SrCa2Al2N4 [C2] was studied in r2SCAN, where its calculated density equals 3.69 g/cm³, its energy above the convex hull of competing phases equals 17 meV/atom and its E_coh equals 4.87 eV atom⁻¹.
CsSeS [P21/c] was studied in r2SCAN+rVV10, where its modulus of rigidity (G) equals 8 GPa and its tensile modulus equals 20 GPa.
Within r2SCAN, V_Ba× in Ba13Au14Bi14 [R-3m] is found to have a total magnetic moment change ΔM upon vacancy formation of 0.00 μ_B.
Ba26HfCO26 [Fm-3m] was studied in r2SCAN0, where its calculated E_gap equals 1.81 eV.
NaGaGe2Se6 [Cc] was studied in r2SCAN+rVV10, where its bulk elastic modulus equals 24 GPa.
Ti4N3 [I4/mmm] was studied in r2SCAN, where its calculated density equals 5.15 g/cm³, its energy above the convex hull of competing phases equals 42 meV/atom, its E_coh equals 6.46 eV atom⁻¹ and its density of states at the Fermi energy equals 0.52 per eV per atom.
Within PBEsol, with faces that a learned potential relaxed and DFT didn't, Nb5Tl2Te2 [P4/mmm] is found to have an E_f (5 nm NP, from slabs relaxed by MLIP, not DFT) of -0.003 eV atom⁻¹.
Within r2SCAN, CdTa3S6 [P6322] is found to have a ΔE_f of -1.17 eV atom⁻¹.
Within r2SCAN, Cu2B3N3I2 [P321] is found to have a calculated density of 4.21 g/cm³, an energy above the convex hull of competing phases of 19 meV/atom and an E_coh of 5.22 eV atom⁻¹.
RbK3Cu12Se8 [R-3m] was studied in DD-r2SCANH with spin-orbit coupling, where its calculated E_gap equals 2.52 eV.
BaYScTe4 [Pnma] was studied in r2SCAN, where its calculated density equals 5.42 g/cm³, its energy above the convex hull of competing phases equals 4 meV/atom and its E_coh equals 4.50 eV atom⁻¹.
WMo2Te6 [Cm] was studied in HSE06, where its calculated E_gap equals 1.30 eV.
alpha-Li2O (gap: HSE06, wavelength: 589, thickness: 500) was studied in r2SCAN with independent particles and HSE06's gap, where its spread of the absorption onset energy E_onset between polarisations equals 0.00 eV, its α at λ = 589 nm equals 0.00 per μm, its photovoltaic efficiency limit for an absorber thickness of 500 nm equals 0.0 %, its independent-particle electronic dielectric constant equals 2.60 and its Abbe number V_d equals 54.0. Experiment gives it an electronic permittivity of 2.68 (infrared reflectivity).
Within r2SCANh, Y5Al12GeN18 [Pm] (without spin polarization) is found to have a calculated density of 4.15 g/cm³.
AgAl3 [P63/mmc] was studied in r2SCAN+rVV10, where its ΔE_f equals 0.14 eV atom⁻¹.
Y7Pd3(21-31) [P63mc] was studied in r2SCAN, where its surface formation energy equals 1.08 J/m^2.
SiS [Cmcm] was studied in r2SCAN+rVV10, where its total magnetic moment per atom equals 0.00 Bohr magnetons per atom.
Within r2SCAN, Ti2W3N5 [Ama2] is found to have an atomic volume of 9.8 A^3/atom.
V_Sr× in SrSnTe2 [Pm] was studied in r2SCAN, where its total magnetic moment change ΔM upon vacancy formation equals 0.00 μ_B.
Within r2SCAN+rVV10, Rb4Hf5O12(0001) [P-3] is found to have an IP of 4.01 eV.
SrTh2ON2 [I4/mmm] was studied in r2SCAN, where its bulk elastic modulus equals 149 GPa.
Within r2SCAN, LuO [Fm-3m] is found to have a bulk elastic modulus of 158 GPa.
Within r2SCAN, the (10-14) surface of LuNi3Cu2 [R3m] (no spin) is found to have a surface formation energy of 2.04 J/m^2.
Within r2SCAN, Ag2GaBO4(210) [I-4] is found to have a surface formation energy of 0.95 J/m^2.
Within r2SCAN+rVV10, GeSi3C4 [P3m1] is found to have a ΔE_f of -0.15 eV atom⁻¹.
The (0001) surface of Fe21Ge4BAs3 [P-3m1] (slab: large) was studied in RPBE, where its E_ads(H) from RPBE equals -0.62 eV, its E_ads(S) from RPBE equals -1.60 eV and its difference in energy of adsorption (H minus S) at the GGA-RPBE level equals 0.98 eV.
Within r2SCAN+rVV10, ZnBe3Te4 [I-42m] is found to have a bulk elastic modulus of 59 GPa.
Na2FeAlO4(010) [Pc] was studied in r2SCAN+U, where its IP equals 4.84 eV.
Hg3BeS4 [I-42m] was studied in r2SCAN, where its atomic volume equals 22.4 A^3/atom.
NaFe7Co16Sn7P [F-43m] was studied in r2SCAN, where its max. atomic moment equals 3.16 μ_B, its magnetic polarization J equals 1.17 T, its magnitude of the spin polarisation of the Fermi-level density of states equals 100 % and its min(E_non-FM) − E_FM equals 124 meV per magnetic atom.
Within r2SCAN, La2ZrV2N6 [I4/mmm] is found to have a ΔE_f of -1.51 eV atom⁻¹.
Within r2SCAN+rVV10, CdZnPBr(100) [Pna21] is found to have a surface formation energy of 0.45 J/m^2.